Calculated properties

According to r2SCAN, pyrargyrite Ag$_{3}$SbS$_{3}$ has an electronic part of the relative permittivity at the r²SCAN level of 7.92.

According to r2SCAN, LiRaSF [P4/nmm] has an electronic part of the relative permittivity at the r²SCAN level of 3.60.

At the r2SCAN level, GaAl3P4 [P21] shows an electronic part of the relative permittivity at the r²SCAN level of 7.83.

According to r2SCAN, rhombohedral LaGaO$_{3}$ [R-3c] has an electronic part of the relative permittivity at the r²SCAN level of 4.65.

At the r2SCAN level, CsTlTe2 [I4/mcm] shows an electronic part of the relative permittivity at the r²SCAN level of 7.00.

According to r2SCAN, LiBeH$_{3}$ [P-1] has an electronic part of the relative permittivity at the r²SCAN level of 3.16.

At the r2SCAN level, LiSrAgTe$_{2}$ [P2/m] shows an electronic part of the relative permittivity at the r²SCAN level of 6.31.

According to r2SCAN, Th$_{2}$SeS$_{3}$ [Pmc2$_{1}$] has an electronic part of the relative permittivity at the r²SCAN level of 8.93.

Experiment gives BaF2 (Fm-3m) an electronic permittivity of 2.12 (295 K, infrared reflectivity). At the r2SCAN level, cubic BaF$_{2}$ shows an electronic part of the relative permittivity at the r²SCAN level of 2.28.

According to r2SCAN, Li4H2B4O9 [C2] has an electronic part of the relative permittivity at the r²SCAN level of 2.69.

According to r2SCAN, CsRb$_{2}$Au$_{3}$As$_{2}$ [R-3m] has an electronic part of the relative permittivity at the r²SCAN level of 7.27.

According to r2SCAN, ferruccite (NaBF4) [Cmcm] has an electronic part of the relative permittivity at the r²SCAN level of 1.71.